Computed values

## ordered Cd$_{0.5}$Zn$_{0.5}$O (010) surface (space group Cm), d$_{slab}$ = 5.1 Å
DFT (LDA) results
calculated band gap: 1.12 eV

## Ba2 O3 Pd1 (100) surface (space group Immm), d$_{slab}$ = 3.9 Å
PET-MAD-S 1.6 (machine-learned potential) results
surface energy: 0.82 J/m²

## Co1 Fe2 Mn1 (space group P4mm)
DFT-PBE results
volume: 11.4 Å³ per atom

## CoIrCl6 (space group C2), sheet, 2 layers
DFT-HSE06 results
electron affinity: 4.91 eV

## rhombohedral bismuth triiodide (space group R$\bar{3}$), freestanding sheet, 1L
r2SCAN+rVV10 results
electron affinity: 3.84 eV

## Br3 Cl3 Cs2 Ga2 (110) surface (space group Fmm2), d$_{slab}$ = 7.5 Å
DFT-PBEsol results
electron affinity: 3.11 eV

## Si3As3N (space group P63/m), (0001) surface, 9.6 Å film
DFT-r2SCAN results
mean distance to the nearest neighbour: 2.041 Å
distance between the film's outermost nuclei: 8.127 Å
shortest distance between two atoms: 1.743 Å

## As2 La1 Ru2 (100) surface (space group I4/mmm), d$_{slab}$ = 8.4 Å
DFT-PBEsol results
surface energy: 1.55 J/m²

## Ir1 Nb3 (space group Pm$\bar{3}$n), neutral Ir-on-Nb antisite (IrNb), 32-atom supercell
DFT-r2SCAN results
density of states within about 0.4 eV of the Fermi level: 0.710 states/eV per atom

## Al1 B1 P2 (space group P$\bar{4}$m2)
WC results
remark: doubtful: the cell and its end members may not have kept one structure
energy of mixing from BP and AlP in the F-43m structure: 260.1 meV/atom

## S3 Se1 Te2 Zn6 (space group Pmm2)
DFT (LDA) results
volume: 21.9 Å³ per atom

## Lu1 O8 Sc1 Ta2 (space group P2)
DFT-PBEsol results
calculated widest gap near the Fermi level: 4.141 eV
calculated gap between filled and empty levels: 4.141 eV

## Fe1 O6 Pt1 Sr2 (space group P4/mmm)
DFT-PBE results
net magnetic moment: 0.46 μB per atom

## NaH (space group Fm-3m), (001) surface, 16.8 Å film
WC results
ionization potential: 4.15 eV

## Al2 N1 P1 (11$\bar{2}$0) surface (space group P3m1), d$_{slab}$ = 5.2 Å
DFT (LDA) results
electron affinity: 4.17 eV

## ZnSnSb2 (space group I-42d), Al substituting for Sn, 25% Al
DFT-PBEsol results
lattice constant a: 6.206 Å
lattice constant c: 12.55 Å
mean distance from the doped site to its 4 nearest neighbours: 2.675 Å
change in volume per atom: -2.838 %

## S4 Sn1 Ti1 (space group P2/m)
DFT (LDA) results
volume: 19.7 Å³ per atom

## ordered GaP$_{0.5}$As$_{0.5}$ (11$\bar{2}$0) surface (space group P3m1), d$_{slab}$ = 7.8 Å
DFT (LDA) results
calculated smallest direct gap: 1.808 eV
measured: GaP0.5As0.5 (alloy, F-43m): smallest direct gap = 2.04 eV (polycrystal, 1e+17 carriers per cm³, 300 K, electroreflectance)

## Ga1 In1 S1 Se1 (space group R3m), freestanding sheet, layer count 2
DFT (LDA) results
remark: doubtful
electron affinity: 4.60 eV

## c-boron phosphide (110) surface, d$_{slab}$ = 6.4 Å
DFT-PBE results
ionization potential: 5.77 eV

## ordered Hf$_{0.5}$Zr$_{0.5}$Br$_4$ (space group P2)
DFT (LDA) results
remark: doubtful
hole mass (harmonic mean over directions): 1.276 m_e

## rock salt lead selenide (110) surface, d$_{slab}$ = 14.9 Å
PET-MAD-S 1.6 (machine-learned potential) results
surface energy: 0.42 J/m²

## BiCuSeO (space group P4/nmm), (100) surface, 7.9 Å film
DFT-PBE results
surface energy: 0.35 J/m²

## SrZnNF (space group P4/nmm), (100) surface, 3.7 Å film
DFT-PBE results
ionization potential: 2.99 eV

## fluorite-type strontium chloride (space group Fm$\bar{3}$m), Se substituting for Cl (SeCl), 12.5% Se-doped
DFT-r2SCAN results
calculated widest gap near the Fermi level: 4.232 eV
calculated gap between filled and empty levels: 0.000 eV
measured: undoped SrCl2 (Fm-3m): band gap = 7.5 eV (Cl K and L2)

## Cs1 F6 K1 Si1 (110) surface (space group F$\bar{4}$3m), d$_{slab}$ = 12.1 Å
DFT-PBEsol results
calculated band gap: 6.68 eV

## Al2 Ge1 Ni9 (space group P$\bar{3}$m1)
SevenNet-l3i5 (machine-learned potential) results
shear modulus (Hill average): 76.03 GPa
Young's modulus (Hill average): 202.1 GPa
elastic constant C11: 321.0 GPa
elastic constant C12: 147.8 GPa
elastic constant C13: 124.8 GPa
elastic constant C33: 334.1 GPa

## Hf1 Se1 Te1 (space group P2/m), freestanding sheet, 1L
HSEsol results
remark: doubtful: the step to a band edge, which was taken from another method's bands, may not hold here
calculated band gap: 0.00 eV

## delafossite PdCoO2 (space group R-3m), (11-20) surface, 4.3 Å film
DFT-PBEsol results
density of states within about 0.2 eV of the Fermi level: 0.978 states/eV per atom

## Al2 Co3 Fe1 (space group P$\bar{3}$m1)
PET-OMat-S (machine-learned potential) results
bulk modulus: 181 GPa

## TiIrSi2 (space group Pmn21), (100) surface, 3.9 Å film
DFT-PBE results
work function: 4.68 eV

## As2 Ga1 In2 P1 (space group P3m1)
MACE-MPA-0 (machine-learned potential) results
remark: without LO-TO splitting
highest zone-center phonon frequency: 306 cm⁻¹